DFT results

Experimentally, unstrained CaSe (NaCl structure, Fm-3m) has a band gap of 3.85 eV (2 K, indirect, X-Gamma). According to DFT-PBE, the calcium selenide CaSe [No. 225] (keeping the CaS lattice) has a calculated bandgap energy of 1.74 eV.

According to DFT-HSE06, a 2D form of magnesium tin sulfide MgSnS2 has a calculated bandgap energy of 2.23 eV.

At the vdW-DF-C09 level, Cu2InAlO4 [P-3m1] (at 1.5 GPa) shows a calculated bandgap energy of 0.61 eV.

Experiment gives unstrained NbN (δ, cubic, Fm-3m) a band gap of 0 eV (a metal, no gap). According to DFT (LDA), WC-type NbN ((10-10) in-plane biaxial strain of -2.4%) has a calculated bandgap energy of 0.00 eV.

According to DFT-r2SCAN, GeInSbSe4 [I-4m2] (on the lattice of GeBiSbSe4) has a calculated bandgap energy of 0.00 eV.

At the DFT (LDA) level, the sodium mercury antimonide Na4HgSb2 [No. 166] shows a calculated bandgap energy of 0.66 eV.

At the r²SCAN+D3(BJ) level, NaGaSeTe [No. 160] (remark: doubtful: the gap is so narrow that the bands may be crossed or inverted) shows a calculated bandgap energy of 0.03 eV.

At the vdW-DF-cx level, the titanium tin telluride TiSnTe4 [No. 10] (under uniaxial strain of +1% in the [010] direction) shows a calculated bandgap energy of 0.00 eV.

At the DFT (LDA) level, AgGaSeTe [No. 187] shows a calculated bandgap energy of 0.00 eV.

According to HSE06@PBE, Mo4S3Se5 [No. 6] (under uniaxial strain of +1% in the [100] direction) has a calculated bandgap energy of 1.18 eV.

At the DFT-PBEsol level, Pt2Pd2GeSi3 [No. 6] (under uniaxial strain of -3.6% in the [100] direction) shows a calculated bandgap energy of 0.00 eV.

Experimentally, HfO2 (phase not stated) has a band gap of 6.0 eV (gate dielectric). At the GW (G₀W₀@PBE) level, cubic HfO2 [No. 225] (at 3 GPa) shows a calculated bandgap energy of 5.12 eV.

According to DFT-r2SCAN, perovskite-type RbNbO3 [No. 38] (under uniaxial strain of +2.4% in the [001] direction) has a calculated bandgap energy of 2.80 eV.

When GeSb4Te7 (amorphous) is measured, the optical gap is 0.5 eV (film, optical transmission). At the HSE06@PBE level, hexagonal GeSb4Te7 ((0001) in-plane biaxial strain of +2%) (remark: doubtful: the step to a band edge, which was taken from another method's bands, may not hold here) shows a calculated bandgap energy of 0.18 eV.

At the DFT (LDA) level, intermetallic PtNi3 [No. 47] (under uniaxial strain of +0.8% in the [010] direction) shows a calculated bandgap energy of 0.00 eV.

According to B3LYP, CdSiN2 [No. 156] has a calculated bandgap energy of 1.03 eV.

When Mg2SiO4 (forsterite, Pnma) at ambient pressure is measured, the band gap is 8.4 eV (single crystal). At the HSE06@PBE level, Mg2SiO4 [No. 55] (at 7.5 GPa) shows a calculated bandgap energy of 6.93 eV.

According to HSE06+D3(BJ)-ATM, Y2Ga2AlInN6 [No. 1] (ordered, space group P1, 57% unlike pairs) has a calculated bandgap energy of 3.22 eV.

According to r²SCAN+rVV10, intermetallic Au5CuSn2 [No. 25] has a calculated bandgap energy of 0.00 eV.

In experiments on Al2SiO5 (Pnma), the band gap is 9.1 eV (single crystal, XPS valence edge plus core-level electron energy loss onset). At the rSCAN level, Al2SiO5 [No. 63] shows a calculated bandgap energy of 6.54 eV.

At the WC level, delafossite InCuO2 shows a calculated bandgap energy of 0.29 eV.

According to HSE06@PBE, GeSiO4 [No. 5] has a calculated bandgap energy of 5.78 eV.

According to DFT (LDA), Ga2PBi [No. 160] (uniaxial strain ∥ [0001]: -3%, transverse dimensions constant) has a calculated bandgap energy of 0.00 eV.

At the PBE+D3(BJ) level, the tungsten molybdenum rhenium sulfide W2MoReS8 [No. 44] (under uniaxial strain of -1.2% in the [100] direction) shows a calculated bandgap energy of 0.00 eV.

At the DFT (LDA) level, intermetallic Pt2NiCd [No. 12] ((010) in-plane biaxial strain of +0.5%) shows a calculated bandgap energy of 0.00 eV.

At the DFT (LDA) level, the lead mercury sulfide Pb2Hg3S5 [No. 119] shows a calculated bandgap energy of 0.49 eV.

In the lab, unstrained CuBr (cubic, F-43m) shows a band gap of 2.94 eV (293 K). At the PBE+D3(BJ) level, the copper bromide CuBr [No. 129] (keeping the CuI lattice) shows a calculated bandgap energy of 1.02 eV.

When MgZnO2 (alloy, P63mc) is measured, the band gap is 4.5 eV (film). According to GW (G₀W₀@PBE), the magnesium zinc oxide MgZnO2 [No. 156] (at 2.5 GPa) has a calculated bandgap energy of 3.47 eV.

Experiment gives unstrained Hf2Rh (Ti2Ni type, Fd-3m) a band gap of 0 eV (a metal, no gap). According to DFT-PBEsol, Hf2Rh [I4/mcm] (+2% biaxial strain in the (100) plane) has a calculated bandgap energy of 0.00 eV.

At the HSE06@PBE level, the lanthanum lutetium aluminum oxide LaLuAl2O6 [No. 121] (at 6 GPa) shows a calculated bandgap energy of 5.65 eV.

At the HSE06@PBE level, the indium gallium aluminum nitride In4GaAlN6 [No. 156] (uniaxial strain ∥ [11-20]: +2%, transverse dimensions constant) shows a calculated bandgap energy of 1.26 eV.

As measured, unstrained GaP (F-43m) has a band gap of 2.26 eV (300 K). According to PBE+D3(BJ), 3C-GaP (keeping the AlP lattice) has a calculated bandgap energy of 1.66 eV.